Benchmark for CaAs2O6 (P-31m)

Lattice constant a
- calculated, DFT (r2SCAN): 4.848 Å
- calculated, DFT-PBEsol: 4.87 Å
- calculated, DFT-PBE: 4.919 Å
- lab: 4.82 Å
- lab: 4.83 Å (PbSb2O6 type)
- lab: 4.826 Å (powder X-ray diffraction)

Lattice constant c
- calculated, DFT-PBEsol: 5.086 Å
- calculated, DFT-PBE: 5.156 Å
- calculated, DFT (r2SCAN): 5.106 Å
- lab: 5.082 Å (powder X-ray diffraction)
- lab: 5.07 Å
- lab: 5.08 Å (PbSb2O6 type)